DFT results

Within PBE+D3(BJ), zinc-blende ZnSe in F-43m is found to have a bulk modulus of 63 GPa. Experimentally, ZnSe (F-43m) has a bulk modulus of 62.4 GPa.